Computed values

Within r2SCAN+rVV10, InMg$_{2}$PSe$_{2}$ (P3m1) is found to have a calculated lowest direct bandgap of 1.78 eV.

When CrNbO4 (alloy, P42/mnm) is measured, the shear modulus is 100 GPa and the Young's modulus is 253 GPa. Within r2SCAN+U, CrNbO$_4$ (P2/c) is found to have a shear modulus μ of 86 GPa and a Young's modulus E of 228 GPa.